Calculated properties

Calculations on TaRhO4 (Cmmm, #65) with DFT (PBEsol) (remark: doubtful) yield a direction-averaged ω_p of 2.027 eV.
With HISS, we obtain for Au3Sr2Ge (R-3m, #166) ((0001) plane strained biaxially by -1.5%) (remark: without LO-TO splitting) a highest phonon wavenumber at q = 0 (without LO–TO splitting) of 154 cm-1.
With DFT (PBEsol), we obtain for TiAlGe (P-62m) an enthalpy of formation of -0.37 eV atom⁻¹.
With PET-OMat-S (machine-learned potential), we obtain for InPtRhZr (I-4m2, #119) an arithmetic mean of the Voigt and Reuss shear moduli of 61.06 GPa, a Young's modulus (Voigt–Reuss–Hill average) of 162.7 GPa, a C11 of 208.8 GPa, a C12 of 137.2 GPa, a C13 of 128.6 GPa and a C33 of 248.8 GPa.
With PBEsol+DMFT, we obtain for SrHfNiAs2 (I-4m2) a maximum long-time d-shell magnetic moment in the paramagnetic phase of 0.039 Bohr magnetons and a largest instantaneous d-electron local moment of 0.988 Bohr magnetons.
With DFT (PBEsol), we obtain for Sn2SrTe3 (P-3m1, #164) (remark: doubtful) an ε_∞ (isotropic average) of 17.60, an average lattice thermal conductivity at room temperature of 1.987 W m-1 K-1, a 300 K lattice thermal conductivity (LTC) transverse to the c axis of 1.933 W m-1 K-1, a lattice thermal conductivity κ_L along c at room temperature of 2.094 W m-1 K-1, a lattice thermal conductivity (κ_xx + κ_yy + κ_zz)/3 at room temperature with one isotope per element of 2.005 W m-1 K-1 and a directionally averaged long-wavelength refractive index of 4.195.
With SevenNet-0 (machine-learned potential), we obtain for AuPtCa2P2 (P-6m2, #187) a bulk modulus B_0 of 75 GPa.
With MS2, we obtain for Ga5PdSc (P4/mmm, #123) a volume per atom of 17.0 Å³ per atom.
With DFT-LDA, we obtain for Ga3Rh2CuSc3 (P-62m, #189) a N(E) within ~0.2 eV of E_F of 0.644 states/eV per atom.
With DFT-LDA, we obtain for beta-As2Te3 (R-3m) a calculated E_g^dir of 0.174 eV. Experiment gives As2Te3 (monoclinic, C2/m) a band gap of 1.0 eV (0 K).
With WC, we obtain for Ru3Zr5 (P4/mmm, #123) (-2.25% strain along [110], no Poisson relaxation) a N(E) within ~0.2 eV of E_F of 0.705 states/eV per atom.
Calculations on CrO2 (R3m) with r²SCAN+D3(BJ) (remark: without LO-TO splitting) yield a highest phonon wavenumber at q = 0 (without LO–TO splitting) of 825 cm-1. As measured, CrO2 (P42/mnm) has a highest zone-centre phonon of 682 cm⁻¹ (polarized Raman spectroscopy).